{"compound": "tetragonal Ti4Cr", "space_group": "I4/m, #87", "system": "biaxially strained by +3% in the (001) plane, cell otherwise fixed", "method": "HSE06", "remark": "without LO-TO splitting", "ω_max(Γ) [cm⁻¹]": 288}
{"compound": "monoclinic ordered CaIn1.5Ga0.5Te4", "space_group": "Pm, #6", "system": "(010)-plane biaxial strain: +2.4%", "method": "HSE06", "remark": "without LO-TO splitting", "ω_max(Γ) [cm⁻¹]": 212}
{"compound": "trigonal LiInTe2", "space_group": "P-3m1, #164", "method": "PBEsol", "remark": "without LO-TO splitting", "ω_max(Γ) [cm⁻¹]": 255}
{"compound": "RhPdZnAl", "space_group": "P4mm", "system": "+3% uniaxial strain along [110]", "method": "HSE06", "remark": "without LO-TO splitting", "ω_max(Γ) [cm⁻¹]": 329}
{"compound": "monoclinic Ca2O2Cl3", "space_group": "C2/m, #12", "system": "uniaxial strain ε = -3% along [100]", "method": "r²SCAN", "remark": "without LO-TO splitting", "ω_max(Γ) [cm⁻¹]": 1158}
{"compound": "rocksalt ZnO", "method": "LDA", "remark": "without LO-TO splitting", "ω_max(Γ) [cm⁻¹]": 251, "measured": "ZnO (P63mc): highest zone-centre phonon 552 cm⁻¹ (the silent B1 mode, at 10 K, by inelastic neutron scattering, on a single crystal)"}
{"compound": "half-Heusler VFeSb", "system": "uniaxial strain ε = +1% along [001]", "method": "PBEsol", "remark": "without LO-TO splitting", "ω_max(Γ) [cm⁻¹]": 281}
{"compound": "monoclinic V2Pd8NiRu", "space_group": "C2/m, #12", "system": "uniaxial strain ε = +2.4% along [010]", "method": "PET-OMat-S (machine-learned potential)", "remark": "without LO-TO splitting", "ω_max(Γ) [cm⁻¹]": 230}